Simulation summary

We ran PET-OMAD-S (machine-learned potential) on the niobium tungsten carbide NbWC (P3m1) (uniaxial strain ∥ [11-20]: +0.5%) and found that its V/N is 13.0 Å3/atom.
We ran LDA on TiHfO4 (F-43m) and found that its V/N is 26.3 Å3/atom.
We ran PBE+D3(BJ) on WTiS3Se (P3m1) and found that its V/N is 18.5 Å3/atom.
When PtPbCSn (P3m1) is calculated with MACE-MPA-0 (machine-learned potential), the V/N is 21.5 Å3/atom.
When the titanium tin sulfide TiSnS4 (I-4) (uniaxial strain ∥ [001]: +1.5%) is calculated with LDA, the V/N is 23.6 Å3/atom.
When TiCoCuAl intermetallic (Pmm2) is calculated with optB86b-vdW, the V/N is 13.0 Å3/atom.
We ran PBEsol on Mg2ZnO3 (P-3m1) (-0.5% biaxial strain in the (11-20) plane) and found that its V/N is 9.4 Å3/atom.
When Ge3CO8 (C2) is calculated with PBEsol, the V/N is 12.3 Å3/atom.
We ran PBEsol on the sodium gallium fluoride NaGaF4 (Cmcm) and found that its V/N is 16.0 Å3/atom.
We ran LDA on Ga3P2As (P3m1) (uniaxial strain ∥ [0001]: +1.5%) and found that its V/N is 20.6 Å3/atom.
When the indium gallium aluminum antimonide InGa2AlSb4 (R3m) is calculated with PET-OMAD-S (machine-learned potential), the V/N is 30.2 Å3/atom.
We ran PET-OMat-S (machine-learned potential) on TlMgLaMoO6 (F-43m) and found that its V/N is 12.9 Å3/atom.
When TaMo intermetallic (Cmmm) is calculated with PBEsol, the V/N is 16.4 Å3/atom.
We ran r2SCAN on Sn2Si3CGe4 (Imm2) (+1% biaxial strain in the (001) plane) and found that its V/N is 21.6 Å3/atom.
We ran PET-OMat-S (machine-learned potential) on TaTi2Al6 intermetallic (C222) and found that its V/N is 16.8 Å3/atom.
When Sc2S3 (C2/m) (-1% uniaxial strain along [010]) is calculated with SevenNet-0+D3(BJ) (machine-learned potential), the V/N is 20.3 Å3/atom.
We ran GFN1-xTB (tight binding) on niobium diselenide (R3m) (at a pressure of 8 GPa) and found that its V/N is 15.9 Å3/atom. In the lab, NbSe2 (R3m) at ambient pressure shows a volume of 21.62 Å³/atom (diffraction).
When GeSnSSe (R3m) is calculated with PET-MAD-S 1.6 (machine-learned potential) (remark: doubtful: it relaxed to a cell whose proportions differ from the given one's by over 8%), the V/N is 25.0 Å3/atom.
We ran SevenNet-l3i5 (machine-learned potential) on Ruddlesden-Popper Ba3Zr2S7 (I4/mmm) and found that its V/N is 27.4 Å3/atom. Experiment gives it a volume of 26.55 Å³/atom (295 K, diffraction).
We ran PBE on KB2C6 (Amm2) (uniaxial strain ∥ [010]: +1%) and found that its V/N is 14.1 Å3/atom.
When VMnNiGe (F-43m) (at 16 GPa) is calculated with PBE, the V/N is 11.4 Å3/atom.
When HfSn3O8 (P-4m2) is calculated with PBE, the V/N is 11.8 Å3/atom.
We ran PBE on Nb3Mo3Co7 intermetallic (R3m) (uniaxial strain ∥ [0001]: +1%) and found that its V/N is 13.2 Å3/atom.
When GaAlP2 (P3m1) is calculated with LDA, the V/N is 20.1 Å3/atom.
We ran LDA on the titanium platinum selenide TiPtSe4 (C2/m) and found that its V/N is 20.2 Å3/atom.
When Pb2SSe (C2/c) is calculated with LDA, the V/N is 26.3 Å3/atom.
We ran MACE-MPA-0+D3(BJ) (machine-learned potential) on BaTiO2S (P4/mmm) (at a pressure of 7.5 GPa) and found that its V/N is 15.2 Å3/atom.
When TiMo2 intermetallic (Fmmm) (under biaxial strain of +0.5% in the (010) plane) is calculated with EAM (force field), the V/N is 16.3 Å3/atom.
When covellite CuS (P63/mmc) (+3.6% uniaxial strain along [0001]) is calculated with revPBE, the V/N is 18.4 Å3/atom. As measured, unstrained CuS (P63/mmc) has a volume of 16.82 Å³/atom (55 K, diffraction).
We ran PET-OMat-S (machine-learned potential) on ordered Mg0.5Zn0.5Te (Cm) and found that its V/N is 32.0 Å3/atom.
When NaAs (P4/mmm) is calculated with BLYP, the V/N is 22.1 Å3/atom.
When hexagonal zinc sulphide is calculated with PBEsol, the V/N is 19.3 Å3/atom. In the lab, ZnS (P63mc) shows a volume of 19.81 Å³/atom (diffraction).